DFT results

| Crystal | Space group | System | Theory | E_vac − EF [eV] | observed |
|---|---|---|---|---|---|
| L21 SnMnNi2 | - | (110) slab, 6.4 Å thick | DFT (LDA) | 4.6 | - |
| NiCoSi2As2 | R3m, no. 160 | (11-20) slab, 6.1 Å thick | DFT (LDA) | 4.9 | - |
| Ta5NbN6 | P-62m | (10-10) surface, 13.5 Å film | DFT-PBEsol | 4.7 | - |
| NiPdSi2 | - | thin film exposing the (010) face, thickness ≈ 12 Å, indices referred to the ordered cell | PW91 | 4.3 | - |
| ordered PbSe0.5Te0.5 | R-3m, no. 166 | (11-20) slab, 6.7 Å thick | DFT-PBEsol | 4.4 | - |
| B1 tantalum monocarbide | - | (110) slab, 11.0 Å thick | DFT-r2SCAN | 4.0 | TaC (Fm-3m): work function 3.8 eV |
| MoW2N3 | P-6m2, no. 187 | (11-20) slab, 8.5 Å thick | DFT-PBEsol | 4.5 | - |
| CuZrSiP | P4/nmm, no. 129 | (100) slab, 3.6 Å thick | DFT-r2SCAN | 4.7 | - |
| Cu2LaSi2 | I4/mmm, no. 139 | (100) slab, 8.2 Å thick | rSCAN | 4.0 | - |
| C54 TiGe2 | Fddd | (001) surface, 6.5 Å film | DFT (LDA) | 4.3 | - |
| HfZrO4 | Cmmm | (010) surface, 3.5 Å film | DFT-PBEsol | 5.4 | - |
| RuCuAl4 | R-3m | (11-20) surface, 4.1 Å film | DFT-PBE | 4.4 | - |
| nickel monosilicide (NiSi) | Pmmn, no. 59 | (001) slab, 9.4 Å thick | RPBE | 4.5 | NiSi (Pnma): work function 4.84 eV (approximate value) |
| body-centered tetragonal indium | - | (001) slab, 13.6 Å thick | WC | 4.1 | In (I4/mmm): work function 4.12 eV |
| PdIr | P4/mmm, no. 123 | (110) slab, 9.7 Å thick | DFT-PBEsol | 5.4 | - |
| ordered SnSe0.5Te0.5 | R-3m, no. 166 | (11-20) slab, 6.5 Å thick | DFT-PBEsol | 4.3 | - |